Measurements on KN3 (I4/mcm) find a volume of 16.62 Å³/atom (diffraction). HSE06+D3 gives tetragonal KN3 [I4/mcm] an atomic volume of 15.9 Å3/atom. Experimentally, SmFeO3 (Pnma) has a saturation moment per atom of 0.0082 μB (orthoferrite, in a saturating field, weak ferromagnetic moment of canted antiferromagnet). HSE06+D3 predicts that orthoferrite SmFeO₃ (remark: in its own antiferromagnetic order; 4f moments left out) has a magnetic moment per atom of 0.00 μ_B/atom. rev-vdW-DF2 predicts that Rb4Ge(P2Se6)2 [Pca21] has a theoretical Eg (direct) of 1.18 eV. As measured, Ba3Er2P4S16 (Pbcn) has a volume of 24.56 Å³/atom (293 K, diffraction). rev-vdW-DF2 predicts that Ba₃Er₂P₄S₁₆ [Pbcn] has an atomic volume of 24.4 Å3/atom. In the lab, Be3Mn4Si3O12S (P-43n) shows a = 8.29 Å (helvite). vdW-DF-cx predicts that Be3Mn4Si3O12S [P-43n] has a lattice constant a of 8.254 angstrom. HSEsol gives Ti₂Ga [P6₃/mmc] a spin magnetic moment of Ti of 1.26 μB. Experiment gives CoO (Fm-3m) a zone-centre LO phonon of 552 cm⁻¹ (rock-salt, 298 K, IR reflectance). rev-vdW-DF2 predicts that rock salt CoO [Fm3̄m] (remark: the same as without the splitting, since it is a metal in rev-vdW-DF2) has an ω_max(Γ) with LO-TO splitting of 372 cm-1. Measurements on RbI (Fm-3m) find a highest zone-centre phonon of 76 cm⁻¹ (film, far-infrared transmission). HSEsol predicts that rock-salt RbI [Fm-3m] (remark: without LO-TO splitting) has a highest optical phonon frequency at Γ of 74 cm-1. As measured, SiAs2 (Pa-3) has a = 6.023 Å (diffraction). r2SCAN+D3 predicts that pyrite-type SiAs₂ [Pa3̄] has a lattice constant a of 6.015 angstrom. PBEsol predicts that monoclinic TaNi₃ has a magnetic moment per atom of 0.00 μ_B/atom. When Mn3Ir (Pm-3m) is measured, a = 3.82 Å (cubic, paramagnetic state). PBE predicts that L12 Mn₃Ir [Pm3̄m] has a lattice constant a of 3.687 angstrom. In the lab, CaIrO3 (Cmcm) shows a bulk modulus of 180.2 GPa (powder, in situ x-ray diffraction under pressure). PET-OMat, Reuss's bound at 300 K, on a structure that the potential relaxed and DFT didn't predicts that CaIrO3 [Cmcm] has a bulk modulus of 151 GPa.